almandine (Fe3Al2Si3O12) by PBE0 → unit-cell parameter a 11.526 Å [measured: a = 11.52 Å (almandine)]
1T-TiTe2 (P-3m1) by revPBE (remark: it relaxed far from the starting structure) → net magnetization 0.00 μB/atom
NaSmP2S6 (No. 14) by B3LYP → mean atomic volume 24.1 Å³/atom [measured: volume = 21.80 Å³/atom (diffraction)]
MgNi3C (No. 221) by BLYP → longitudinal velocity of sound 5.92 km s⁻¹, shear sound velocity 2.65 km s⁻¹, T_D 381 K [measured: Debye temperature = 284 K (calorimetric, T³ term of the low-temperature heat capacity)]
diamond-cubic germanium by LAK → longitudinal velocity of sound 4.99 km s⁻¹, shear sound velocity 3.04 km s⁻¹, T_D 345 K [measured: longitudinal speed of sound = 5.18 km/s (293 K), transverse speed of sound = 3.1 km/s (293 K), Debye temperature = 374 K (diamond, 300 K)]
perovskite potassium trifluoromagnesate (No. 221) by r2SCANh → formation enthalpy -3.61 eV atom⁻¹
periclase (magnesium monoxide) by LAK → unit-cell parameter a 4.202 Å [measured: a = 4.21 Å (rock-salt, 298 K)]
mullite-type BiMn2O5 by PBE+D3 → formation enthalpy -1.65 eV atom⁻¹
CeNi2Al3 (No. 191) by B3LYP → unit-cell parameter a 5.407 Å, unit-cell parameter c 4.034 Å [measured: a = 5.28, c = 4.04 Å (CaCu5 type superstructure)]
bcc caesium by r2SCAN, at 300 K with vibrations → mean atomic volume 131.0 Å³/atom [measured: volume = 110.45 Å³/atom (5 K, diffraction)]
cubic Laves phase GdAl2 by r2SCAN0 → C33 186 GPa, C44 64.1 GPa, C66 64.1 GPa [measured: C44 = 64.61 GPa (4 K, measured elastic constants)]
orthorhombic tungsten(IV) telluride by r2SCAN-L → formation enthalpy -0.12 eV atom⁻¹ [measured: formation enthalpy = -38 kJ/mol (single crystal, 298.15 K, fluorine combustion calorimetry)]
osmium tetraoxide (OsO4) (No. 15) by rev-vdW-DF2 → unit-cell parameter a 9.408 Å, lattice parameter b 4.485 Å, unit-cell parameter c 8.581 Å, crystallographic angle β 116.53 °
manganese selenophosphate (MnPSe3) (No. 148) by r2SCAN0 → unit-cell parameter a 6.406 Å, unit-cell parameter c 21.100 Å [measured: a = 6.38, c = 20.023 Å (295 K, powder X-ray diffraction)]
lanthanum zirconium oxide (La2Zr2O7) (No. 227) by optB86b-vdW → unit-cell parameter a 10.797 Å [measured: a = 10.786 Å (diffraction)]
Dy2O3 (Ia-3) by revTPSS → mean atomic volume 14.9 Å³/atom [measured: volume = 15.01 Å³/atom (diffraction)]
Ba2BiFeS5 (No. 62) by DFT-r2SCAN → formation enthalpy -1.44 eV atom⁻¹
K2CuGa3Se6 (No. 15) by LAK → unit-cell parameter a 11.223 Å, lattice parameter b 11.243 Å, unit-cell parameter c 20.850 Å, crystallographic angle β 97.98 °
RbAuI3 (No. 12) by r2SCAN+rVV10, corrected for spin-orbit coupling → formation enthalpy -0.74 eV atom⁻¹
CdI2-type hafnium(IV) telluride by B3LYP (remark: it relaxed far from the starting structure) → calculated minimum direct energy gap 1.64 eV
sodium chlorate (NaClO3) (No. 198) by PBEsol, at 300 K with vibrations, on the crystal relaxed again in that → mean atomic volume 14.9 Å³/atom [measured: volume = 14.12 Å³/atom (diffraction)]
thallium bismuth disulfide (TlBiS2) (No. 166) by revTPSS → unit-cell parameter a 4.103 Å, unit-cell parameter c 22.290 Å [measured: a = 4.104, c = 21.872 Å (295 K, diffraction)]
galena (lead monosulfide) by vdW-DF2 → longitudinal velocity of sound 3.51 km s⁻¹, shear sound velocity 2.01 km s⁻¹, T_D 211 K [measured: longitudinal speed of sound = 3.649 km/s (295 K, Voigt-Reuss-Hill average of measured elastic constants), transverse speed of sound = 1910 m/s (NaCl type), Debye temperature = 227 K (200 K, calorimetric)]
BaMn2P2 (No. 139) by rVV10 → net magnetization 0.58 μB/atom
α-BaZn2As2 (Pnma), on the r2SCAN structure by DD-r2SCANH with spin-orbit coupling → calculated E_gap 0.80 eV [measured: BaZn2As2 (tetragonal ThCr2Si2-type (beta), I4/mmm): band gap = 0.23 eV (ceramic, four-probe dc conductivity)]
Rb2CuCl4 (Cmce) by r2SCAN+D3 → formation enthalpy -1.68 eV atom⁻¹
wittichenite BiCu3S3 by r2SCANh → NAC-corrected ω_max at Γ 345 cm⁻¹
kalininite (zinc thiochromite) by HSEsol → isotropic shear modulus 48.2 GPa, aggregate Young's modulus 125 GPa, Poisson's ratio of a randomly oriented polycrystal 0.298, C11 153 GPa, C12 78.4 GPa, C13 78.4 GPa
inverse spinel triiron tetraoxide by DFT-r2SCAN → unit-cell parameter a 8.354 Å [measured: a = 8.394 Å (spinel)]
lithium orthothiogermanate (Li4GeS4) (No. 62), on the r2SCAN structure by G0W0 and the Bethe-Salpeter equation, for the lowest exciton, which may be dark or indirect (remark: estimated for the indirect exciton, with the direct one at 4.13 eV) → calculated opt. band gap 4.06 eV [measured: band gap = 4.13 eV (orthorhombic)]
alpha-silver gallate by vdW-DF2 → unit-cell parameter a 3.106 Å, unit-cell parameter c 19.174 Å [measured: a = 2.989, c = 18.534 Å (3-layer polytype, powder)]
defect chalcopyrite zinc gallium sulfide (No. 82) by B3LYP → calculated minimum direct energy gap 3.51 eV